Computed values

NdOCl [P4/nmm] by MACE-MPA-0 (machine-learned potential) -> volume per atom 18.8 Å3/atom; vs experimental value: volume = 18.25 Å³/atom (diffraction)
tetragonal Fe3Pt2Co3 [P-4m2] by LAK -> average DOS within approximately ±0.2 eV of the Fermi level 0.625 states/eV per atom, spin polarization near the Fermi level -63.78 %, largest on-site spin moment 3.202 μB
tetragonal RhCuAl2 [P4mm] by LDA -> calculated electronic band gap 0.00 eV
calcite lutetium borate [R-3c], +2% biaxial strain in the (0001) plane, other dimensions held by r2SCAN+D3(BJ) -> directional harmonic mean hole mass ⟨1/mh*⟩⁻¹ 1.401 m₀
anatase TiO2 [I41/amd], -3% biaxial strain in the (110) plane by LDA (VWN) -> calculated minimum direct band gap 2.231 eV; vs experimental value: unstrained TiO2 (anatase, I41/amd): smallest direct gap = 3.98 eV (experiment quoted from earlier work)
hexagonal iron arsenide (FeAs) [P6_3/mmc] by rSCAN -> average DOS within approximately ±0.2 eV of the Fermi level 0.923 states/eV per atom, Fermi velocity averaged over the Fermi surface 2.887 10⁵ m/s, spin polarization near the Fermi level -42.24 %, largest on-site spin moment 1.749 μB; vs experimental value: FeAs (orthorhombic MnP-type, Pnma): ordered moment = 0.5 μB (powder, for Fe, 12 K, neutron diffraction)
rhombohedral InLiH2F2 [R3m], at 8 GPa by PBEsol -> calculated electronic band gap 1.94 eV
monoclinic WReTe4 [P2_1/m] by rev-vdW-DF2 -> ΔHf -0.01 eV per atom
ilmenite-type ZnGeO3 [R-3] by SevenNet-0 (machine-learned potential) -> relative energy E_rel (reference: R3c structure) -72.26 meV per atom
trigonal Y2GaAlN4 [P3m1] by PBE -> calculated minimum direct band gap 1.944 eV
trigonal Ge2BiAsTe5 [P3m1] by r2SCAN+rVV10 -> average electron effective mass 0.11 m₀
hexagonal TiCoSi [P-62m] by PET-OMat-S (machine-learned potential) -> volume per atom 13.0 Å3/atom
Si2CGe [P3m1], +2.25% uniaxial strain along [1-100], other dimensions held by PBEsol -> calculated electronic band gap 0.00 eV
orthorhombic Ta2Se5 [Cmmm], at 1.5 GPa by PBE -> volume per atom 28.0 Å3/atom
PdNiSn2 [Pmn21] by PET-OMat-S (machine-learned potential) -> volume per atom 18.5 Å3/atom
orthorhombic ZrTiTa2Si2 [Amm2], at 6 GPa by LAK -> average DOS within approximately ±0.2 eV of the Fermi level 0.684 states/eV per atom